Compound	Space group	Case	Functional	Formation enthalpy [eV atom⁻¹]	experimental value
Na2LiAuSe2	Ibam, No. 72	-	r2SCAN meta-GGA	-1.0	-
Ca5AuGa2	I4/mcm, No. 140	-	r2SCAN meta-GGA	-0.5	-
CaBrCl	P4/nmm, No. 129	-	r2SCAN meta-GGA	-2.4	-
KNaTeS2	Cmc2_1, No. 36	-	r2SCAN+rVV10	-0.9	-
LiZrP	P6_3/mmc, No. 194	-	r2SCAN meta-GGA	-0.9	-
SiBr2Cl4	P1, No. 1	ISPIN = 1	r2SCAN+rVV10	-1.0	-
Hg4BClF3	Pm, No. 6	-	r2SCAN+rVV10	-1.4	-
ReZn	P-6m2, No. 187	-	GGA-PBEsol	0.0	-
Ba2NiPdH5	I4mm, No. 107	-	r2SCAN meta-GGA	-0.5	-
Li2Ge2Br3Cl3	R3, No. 146	-	r2SCAN meta-GGA	-1.2	-
Be4H3Cl5	P2, No. 3	-	r2SCAN meta-GGA	-1.0	-
NaGaS2	Pna2_1, No. 33	-	r2SCAN meta-GGA	-1.1	-
In3AsTe3	Pm, No. 6	-	HSE06 hybrid DFT	-0.4	-
Li2Cd3	P4/mbm, No. 127	-	r2SCAN meta-GGA	-0.2	-
AuTe2Cl	Cmcm, No. 63	-	rev-vdW-DF2	-0.3	-
MoRhSi	Pnma, No. 62	-	r2SCAN meta-GGA	-0.6	-
LuOCl	R-3m, No. 166	-	optB86b-vdW	-3.3	formation enthalpy = -987.3 kJ/mol (solution calorimetry in 1.000 N HCl)
ZnGaAsTe	Cc	-	r2SCAN+rVV10	-0.4	-
LiAl4	P-3m1, No. 164	-	r2SCAN meta-GGA	0.0	-
Sr2CdZn3O6	P1, No. 1	-	r2SCAN meta-GGA	-2.0	-
Cd5Te4I2	Cm, No. 8	-	optB86b-vdW	-0.4	-
NaInSnTe4	I-4	-	GGA-PBEsol	-0.3	-
RbKPdTe2	Imm2	-	r2SCAN+rVV10	-0.9	-
Sc5Zr3In4N4	P3m1	-	GGA-PBEsol	-1.3	-